DFT results

At the PBE+D3(BJ) level, Mo3ReS4Se4 [P3m1] (at 1 GPa) shows a magnetization M of 0.00 μB per atom.

At the PBEsol level, Al4PAs2Sb [Pmm2] (+3% biaxial strain in the (001) plane) (remark: without LO-TO splitting) shows a highest-frequency Γ mode without LO–TO splitting of 402 cm-1.

At the PBE+D3(BJ) level, lithium gallium telluride [R3m] (remark: doubtful) shows an electronic density of states near the Fermi level (within about 0.2 eV) of 0.039 states/eV per atom.

According to PBE, ordered Cs<sub>0.5</sub>Rb<sub>0.5</sub>CaI<sub>3</sub> [P4/mmm] has an average electron effective mass of 0.49 m_e.

According to MACE-MPA-0+D3(BJ) (machine-learned potential), Cs<sub>2</sub>Se<sub>3</sub> [Cmc2<sub>1</sub>] (remark: doubtful: it relaxed to a cell whose proportions differ from the given one's by over 8%) has a ΔE<sub>f</sub> of -0.89 eV atom⁻¹.

According to HSE06, a two-dimensional crystal of BiSbSe<sub>3</sub> (under an in-plane biaxial strain of +1%) has a calculated band gap of 1.08 eV.

According to LDA, C15 NaPt<sub>2</sub> [Fd-3m] (remark: doubtful) has an electronic density of states near the Fermi level (within about 0.2 eV) of 0.408 states/eV per atom.

At the SevenNet-l3i5 (machine-learned potential) level, ordered Mg<sub>0.6</sub>Zn<sub>0.4</sub>O [C2/m] (+3% uniaxial deformation along [001]) shows a strain energy of 6.786 meV/atom and a uniaxial normal stress (compression negative) of 7.506 GPa.

At the LDA level, In3AlAs4 [Amm2] shows a V/N of 26.1 A^3/atom.

According to r²SCAN, MnP-type NiSi [Pnma] (+2.4% uniaxial strain along [001]) has a V/N of 12.0 A^3/atom. In the lab, unstrained NiSi (Pnma) shows a volume of 12.15 Å³/atom (diffraction).

At the PBEsol level, TaVNb<sub>2</sub>O<sub>10</sub> [Cm] (at 10 GPa) shows an average electron effective mass of 0.70 m_e.

According to PBEsol, SrMnCO<sub>2</sub> [Pmmm] (+2% strain along [100], no Poisson relaxation) has an electronic density of states near the Fermi level (within about 0.4 eV) of 0.390 states/eV per atom, a highest spin magnetic moment among all atomic sites of 2.001 μ_B, a strain energy of 4.331 meV/atom and a uniaxial normal stress (compression negative) of 6.120 GPa.

According to PBE, FeMn<sub>3</sub>Zn<sub>4</sub> [P4/mmm] (+3% (001) biaxial strain) has an electronic density of states near the Fermi level (within about 0.2 eV) of 0.595 states/eV per atom, a spin polarization ratio near the Fermi energy of -40.61 % and a highest spin magnetic moment among all atomic sites of 2.900 μ_B.

At the PBE level, Cu2InGaO4 [P-3m1] shows a V/N of 12.9 A^3/atom.

According to PBE, Hf2TiNbO8 [P2/m] has a Nb-site bond length averaged over the 6 nearest neighbours of 2.053 angstrom.

At the GW (G₀W₀@PBE) level, Al2PAs [R3m] shows a calculated minimum direct energy gap of 2.965 eV.